Calculated properties

Task: estimate the PBE+D3(BJ) result for MoSTe [R3m, no. 160] ((0001)-plane biaxial strain: +1.2%).
Answer: lowest optical phonon at the zone centre (negative if imaginary) 160.9 cm⁻¹

Task: estimate the HSE06@PBE result for Ga4As3P [Cm, no. 8].
Answer: calculated smallest direct gap 1.505 eV
Experiment gives Ga4As3P (alloy, F-43m) a band gap of 1.72 eV (film, photoluminescence).